DFT results

compound & space group & case & functional & remark & result & observed \\
\hline
K2AcSbSe4 & P2/m & - & r2SCAN+SOC & - & ΔHf -1.42 eV/atom & - \\
Al2Rh & Pmmm & - & HSE06 hybrid DFT & - & density of states within about 0.2 eV of the Fermi energy 0.264 states/eV per atom & - \\
CV2 & P-3m1 & - & mBEEF & - & volume 10.6 Å³/atom & CV2 (Pbcn): volume = 10.99 Å³/atom (diffraction) \\
MnNbAl & P63/mmc & - & PBEsol+DMFT & - & maximum long-time d-shell magnetic moment in the paramagnetic phase 2.398 μ_B; largest equal-time local magnetic moment of any d shell 2.918 μ_B & - \\
KNaBaSn & F-43m & - & B1WC & - & calculated min. direct gap 1.391 eV & - \\
Ba2RuInO6 & Fm-3m & +0.5% biaxial strain parallel to (111) & DFT (PBEsol) & not the ground state & volume 13.7 Å³/atom & unstrained Ba2RuInO6 (P-3m1): volume = 14.34 Å³/atom (diffraction) \\
Sr2Mg2PdPtSi4 & C222 & +0.75% biaxial strain parallel to (100) & DFT (PBEsol) & without LO-TO splitting & highest-frequency Γ mode without LO–TO splitting 394 cm⁻¹ & - \\
Li2SnSSe2 & Imm2 & - & DFT (PBEsol) & - & hole effective mass (harmonic mean over directions) 0.910 mₑ; GH 7.25 GPa; Hill Young's modulus EH 20.19 GPa; Poisson's ratio from the Hill-averaged bulk and shear moduli 0.392; longitudinal sound speed in the polycrystalline material 3.301 km/s & - \\
Y3LuCo4 & Cm & - & DFT (PBEsol) & - & longitudinal sound speed in the polycrystalline material 4.094 km/s; aggregate shear-wave velocity VS 2.110 km/s; θD^el 264.2 K & - \\
AsF4 & P1 & - & DD-r2SCANH+SOC & - & calculated min. direct gap 9.505 eV & - \\
Pd5Ag4 & I4/mmm & - & DFT (PBEsol) & - & calculated energy gap 0.00 eV & - \\
Ta2Al3 & Fdd2 & - & DFT-LDA & doubtful: it includes the strain energy of another functional's geometry & ΔHf -0.20 eV/atom & Ta2Al3 (phase not stated): formation enthalpy = -94.6 kJ/mol (298 K, Knudsen effusion mass spectrometry) \\
Rb2ZnGeSe4 & I-42m & -3% biaxial strain in the (100) plane, other dimensions held & r2SCAN meta-GGA & - & ⟨dNN⟩ 2.596 Å; shortest Zn–X distance (X in the first shell) 2.483 Å; longest Zn bond length in the first coordination shell 2.483 Å & - \\
SrPbF4 & R-3m & keeping the SrCaF4 lattice & HSE06+BSE & - & EB of the lowest-lying direct exciton 1.102 eV; optical gap (lowest bright exciton) 5.101 eV; refractive index at 589 nm including excitonic effects 1.849 & - \\
GeSn5C2 & R3m & - & HSE06 hybrid DFT & - & density of states within about 0.2 eV of the Fermi energy 0.223 states/eV per atom & - \\
AgGaP2Se4S2 & C2 & - & r2SCAN+D3(BJ) & - & frequency of the highest optical mode at Γ in the computed cell 537.9 cm⁻¹; energy relative to the composition-weighted average of AgGaP2S6 and AgGaP2Se6 in their C2 forms 2.704 meV/atom & - \\